Simulation summary

formula & symmetry & case & method & remark & result & experiment \\
\hline
Ge2SSeTe2 & P2 & - & GGA-PBEsol & - & median energy of optical transitions 3.398 eV & - \\
SrLaCu2Al12 & I4/mmm & - & GAM & - & calculated E$_{gap}$ 0.00 eV & - \\
Cu3Au-type PtCu$_{3}$ & - & -1% biaxial strain in the (110) plane & GGA-PBEsol & - & mean atomic volume 12.2 Å3/atom & - \\
CaSnC$_{2}$O$_{6}$ & R$\bar{3}$ & -1.5% biaxial strain in the (0001) plane & GW (G0W0 from HSE06) & - & calculated E$_{g}$ (direct) 5.878 eV & - \\
C2N4O4Te3 & C2/c & - & r2SCAN+D3(BJ) & - & mean atomic volume 17.6 Å3/atom & - \\
SrHOCl & P6$_{3}$mc & - & mBEEF & doubtful: it includes the strain energy of another functional's geometry & heat of formation -2.37 eV/atom & - \\
HfIr$_{5}$Al$_{4}$ & P4/mmm & - & HSE06 hybrid DFT & - & density of electronic states g(E) within roughly 0.2 eV on either side of the Fermi level 0.122 states/eV per atom & - \\
ordered Sn$_{0.5}$Ge$_{1.5}$O$_{3}$ & R3 & - & HSE06 hybrid DFT & doubtful: it includes the strain energy of another functional's geometry & heat of formation -1.44 eV/atom & - \\
Ca$_{2}$ZrSnS$_{6}$ & P2$_{1}$/c & +0.8% biaxial strain in the (001) plane & r2SCAN meta-GGA & - & mean atomic volume 22.5 Å3/atom & - \\
Cr4ZrSe8 & P-3m1 & - & mBEEF & doubtful: it includes the strain energy of another functional's geometry & heat of formation -0.78 eV/atom & - \\
ScIn2S4 & Imma & +3% shear strain between [100] and [001] & DFT-LDA & - & density of electronic states g(E) within roughly 0.4 eV on either side of the Fermi level 0.400 states/eV per atom & - \\
Mg$_{2}$Au$_{2}$Ga & Immm & +1% biaxial strain in the (010) plane & BLYP & doubtful: it relaxed to a cell whose proportions differ from the given one's by over 8% & density of electronic states g(E) within roughly 0.2 eV on either side of the Fermi level 0.312 states/eV per atom; total energy per atom referenced to zero strain 0.072 meV/atom; average in-plane stress (tensile positive) 0.254 GPa & - \\
sodium trichloride & R$\bar{3}$m & - & PBEsol+D3(BJ) & - & heat of formation -1.05 eV/atom & - \\
C$_{9}$H$_{6}$AuClN$_{3}$PS$_{3}$ & P$\bar{1}$ & at 4 GPa & rVV10 & - & mean atomic volume 11.7 Å3/atom & C9H6AuClN3PS3 (P-1) at ambient pressure: volume 14.03 Å³/atom (100 K, diffraction) \\
NbMoAl$_{6}$ & P4/mmm & - & r2SCAN+rVV10 & - & mean atomic volume 15.2 Å3/atom & - \\
Ba4GeTeIBr & Imma & Imma order with 100% unlike pairs & SevenNet-l3i5 (machine-learned potential) & - & mean atomic volume 43.7 Å3/atom & - \\